First-principles data

r2SCAN0+SOC run on ClO6PtRb in P312, trigonal, +1% uniaxial strain along [0001], other dimensions held finished: calculated band gap E_g = 4.37 eV
HSE run on Na2SnTeO6 in R3, +2% uniaxial strain along [0001], other dimensions held finished: calculated band gap E_g = 4.41 eV
HLE16 run on Al2AsPSe6Te2 in P1, triclinic (remark: doubtful) finished: hole effective mass m_h* harmonically averaged over directions = 0.836 m_0
PET-MAD-S 1.6+D3(BJ) (machine-learned potential) run on AgCuSe4SiZn in I-4, tetragonal finished: mean atomic volume = 22.2 Å3/atom
r²SCAN run on I6RhTlZn in P312, trigonal finished: m_e* = 0.77 m_0
N12 run on ordered Ta1.5Nb2.5Au in Amm2, orthorhombic, at 2 GPa finished: electronic DOS in a window of about ±0.2 eV centered on the Fermi energy = 0.901 states/eV per atom
BEEF-vdW run on ordered Hg0.5Zn0.5Se0.5Te0.5 in R3m, rhombohedral finished: enthalpy of formation = -0.29 eV per atom
r2SCAN+D3(BJ) run on scheelite-type YVO4 in I41/a finished: ε_s = 15.3; vs observed: YVO4 (I41/amd): static permittivity 11.03 (polycrystal, microwave TE01δ resonator)
r2SCAN+D3(BJ) run on CuIn3La4 in Pmm2, orthorhombic, -1% uniaxial strain along [010] finished: electronic DOS in a window of about ±0.2 eV centered on the Fermi energy = 0.840 states/eV per atom, elastic strain energy = 0.349 meV atom⁻¹, uniaxial stress σ (positive in tension) = -0.370 GPa
GGA-PBEsol run on Cl5CsMg2 in C2, monoclinic finished: average distance from Mg to its 4 nearest neighbors = 2.342 Å
PET-MAD-S 1.6 (machine-learned potential) run on RbLaSTe in R3m finished: elastic tensor component C44 = 19.66 GPa, ν_VRH = 0.246, longitudinal wave speed c_L in a polycrystal = 3.587 km/s, transverse sound velocity v_t of the polycrystalline aggregate = 2.081 km/s, θ_D^el = 209.5 K
MACE-MPA-0 (machine-learned potential) run on Ag2CaSrCl6 in R3 finished: elastic tensor component C44 = 6.22 GPa, ν_VRH = 0.398, longitudinal wave speed c_L in a polycrystal = 3.484 km/s, transverse sound velocity v_t of the polycrystalline aggregate = 1.435 km/s, θ_D^el = 159.3 K